DFT results

* MgSc2MoO6 (R3, no. 146), neutral vacant Mo site (Va_Mo), cell size N_atoms = 40: HSE12 calculated largest energy gap near the Fermi level 1.839 eV, calculated energy of the lowest unoccupied state relative to the highest occupied state 0.938 eV, total spin magnetic moment of the cell 2 Bohr magnetons, highest spin moment of any atom 0.549 Bohr magnetons
* Zr2AuZn (I4/mmm, no. 139), substitutional In on the Zn site (In_Zn), site fraction 1/8: r2SCAN+rVV10 energy of substitution -0.32 eV
* Hf3Pt2PdZnIn2 (Amm2), (010) surface, 6.4 Å film: HSE workfunction 4.28 eV
* Li2In4Bi2SeS3 (C2, no. 5): r²SCAN G_VRH 15.75 GPa, polycrystalline Young's modulus (Hill) 41.22 GPa, alloy formation enthalpy from the I-4m2 parent compounds LiIn2BiSe2 and LiIn2BiS2 0.463 meV/atom, VRH Poisson's ratio 0.309, longitudinal wave velocity of the polycrystalline aggregate 3.285 km/s, polycrystalline shear wave velocity 1.729 km/s
* HfZrS2Se2 (C2/m, no. 12), 2D form, 1 monolayer: HSE06+D3(BJ) EA 4.97 eV
* FeMn2Pd2Ni3 (P2/m, no. 10): optB86b-vdW (remark: not the ground state) magnetic moment per atom 1.61 μB/atom
* Ti3CrN4 (Pmmm, no. 47), neutral interstitial H (H_i), cell size N_atoms = 32: OFR2 (remark: doubtful) total spin magnetic moment of the cell 8.631 Bohr magnetons
* PtPd3Al3Ge (R3): TM DOS within ~0.4 eV of EF 0.264 states/eV per atom
* A15 Cr3Ir, substitutional Al on the Ir site (Al_Ir), site fraction 1/8: PBEsol+DMFT long-time d-shell moment in the paramagnet (maximum over sites) 0.475 Bohr magnetons, maximum short-time (τ = 0) d-shell moment 2.060 Bohr magnetons
* hexagonal CdS: GGA-PBEsol volume per atom 24.6 A^3/atom; vs experiment: volume 25.12 Å³/atom (diffraction)
* NbRhPt3, (001)-oriented slab, ~8 Å thick ({110} of the parent tetragonal lattice), outermost Nb replaced by V: r²SCAN DOS within ~0.2 eV of EF 0.870 states/eV per atom
* NiTcBr6 (P-31m, no. 162), neutral Br self-interstitial (Br_i), cell size N_atoms = 24: HSE (remark: doubtful: a hybrid seldom loses a moment, so this one has probably kept a false state from its start) calculated largest energy gap near the Fermi level 0.931 eV, total spin magnetic moment of the cell 0.000 Bohr magnetons, highest spin moment of any atom 1.898 Bohr magnetons
* NaSO4(001) slab (P-1, no. 2), 11.5 Å thin film: DFT-LDA EA 2.95 eV
* Ga2TeS (C2/m, no. 12), 2D form, 1 monolayer: HISS conduction-band effective mass 0.21 m_0
* RuPtNi2Al4 (P4mm, no. 99): r²SCAN cell parameter a 3.006 Å, cell parameter along the c axis 11.34 Å, density ρ 8.449 g/cm^3, average distance from each atom to its closest neighbor 2.529 Å, minimum interatomic distance 2.500 Å
* Sr3ZnIn(001) slab (Cmcm, no. 63), 8.5 Å thin film: r2SCAN+D3(BJ)-ATM+SOC DOS within ~0.2 eV of EF 0.760 states/eV per atom